Task: estimate the AM05 result for α-Al2O3 in No. 167.
Answer: elastic constant C33 466 GPa, elastic constant C44 142 GPa and elastic constant C66 157 GPa
As measured, it has a C33 of 498 GPa (corundum, single crystal, 293 K, ultrasonic), a C44 of 147 GPa (sapphire, single crystal) and a C66 of 167 GPa (trigonal, single crystal).

Task: estimate the MS2 result for cubic CuF in No. 216.
Answer: magnetic moment 0.04 μB/atom

Q: What does r²SCAN give for rutile-type CoF2?
A: The spin moment of Co is 2.60 μB.
In the lab, it shows an ordered moment of 2.57 μB (for Co, at a low temperature).

Q: What does B3LYP give for orthorhombic BaCoF4 in No. 36?
A: The calculated band gap is 4.89 eV.

Task: estimate the optB88-vdW result for rhombohedral AsI3 in No. 148 (remark: it relaxed far from the starting structure).
Answer: volume 37.7 Å³/atom
Measurements on it find a volume of 40.19 Å³/atom (diffraction).

Task: estimate the G0W0 from PBE result for yellow-phase CsSnI3 (lattice parameters and atomic positions from r2SCAN+rVV10).
Answer: calculated band gap 3.19 eV

Task: estimate the revTPSS result for cubic Pd2HfIn in No. 225.
Answer: formation energy -0.73 eV/atom

Task: estimate the PBE result for Cs3Sb2I9 in P-3m1.
Answer: volume 49.6 Å³/atom
In the lab, it shows a volume of 45.73 Å³/atom (diffraction).

Q: What does PBEsol give for triclinic Na2Be4(B2O5)(BO3)2 in No. 1?
A: The lattice constant a is 8.857 Å, the lattice constant b is 12.785 Å, the lattice constant c is 15.277 Å, the cell angle β is 89.98 degrees and the cell angle γ is 69.64 degrees.

Q: What does PBEsol give for cubic Na2MoO4 (remark: of the electrons alone, at long wavelengths)?
A: The refractive index is 1.71 and the birefringence is 0.000.
As measured, it has a refractive index of 1.714.

Q: What does revTPSS give for monoclinic ZnWO4 in No. 13?
A: The bulk modulus is 155 GPa.
In experiments on ZnWO4 (P2/c), the bulk modulus is 145 GPa (wolframite).

Q: What does r²SCAN give for CaCu5-type LaNi5 in No. 191?
A: The bulk modulus is 147 GPa.
As measured, LaNi5 (P6/mmm) has a bulk modulus of 137.4 GPa (ultrasound).

Task: estimate the PBEsol result for calcite (CaCO3).
Answer: elastic constant C33 86.1 GPa, elastic constant C44 34.2 GPa and elastic constant C66 45.6 GPa
Measurements on it find a C33 of 80.1 GPa (calcite, single crystal, 298 K), a C44 of 32.69 GPa (calcite, single crystal, 300 K) and a C66 of 43.3 GPa (calcite, single crystal).

Task: estimate the revPBE result for monoclinic B4C in No. 8.
Answer: isotropic shear modulus 196 GPa, isotropic Young's modulus 459 GPa and isotropic Poisson's ratio 0.169
Measurements on B4C (R-3m) find a Young's modulus of 450 GPa (technical ceramic) and a Poisson's ratio of 0.21. Measurements on B4C (rhombohedral, R-3m) find a shear modulus of 185 GPa.

Task: estimate the LDA result for cubic GdPd3 in No. 221.
Answer: formation energy -0.87 eV/atom
As measured, it has a formation enthalpy of -319 kJ/mol (powder, direct synthesis calorimetry).

Task: estimate the PBE0 result for orthorhombic ZnSb in No. 61.
Answer: calculated band gap 1.11 eV
In experiments on it, the band gap is 0.53 eV (orthorhombic Pbca).

Q: What does r²SCAN+rVV10 give for tetragonal Hf2Au in No. 139?
A: The cohesive energy is 6.19 eV per atom.

Q: What does LDA give for LiBO2 in P21/c?
A: The volume is 8.6 Å³/atom.
In experiments on LiBO2 (P21/c), the volume is 9.26 Å³/atom (diffraction).

Task: estimate the LDA result for GdAlO3 perovskite in No. 62.
Answer: spin moment of Gd 6.77 μB
When it is measured, the ordered moment is 6.1 μB (for Gd, below 0.83 of the Néel temperature, neutron diffraction).

Task: estimate the r²SCAN result for orthorhombic BaZnF4 in No. 36 (lattice parameters and atomic positions from r2SCAN+rVV10).
Answer: electronic permittivity 2.43

Q: What does LDA give for cubic Y3Ga5O12 in No. 230?
A: The longitudinal speed of sound is 7.12 km/s, the transverse speed of sound is 3.86 km/s and the Debye temperature is 574 K.
When it is measured, the Debye temperature is 585 K (garnet, from elastic constants).

Task: estimate the BEEF-vdW result for β-BeI2.
Answer: calculated least direct gap 4.26 eV

Q: What does PBE give for jeppeite (K2Ti6O13) in C2/m?
A: The formation energy is -2.94 eV/atom.

Task: estimate the r²SCAN result for monoclinic KInS2 in No. 15.
Answer: formation energy -1.17 eV/atom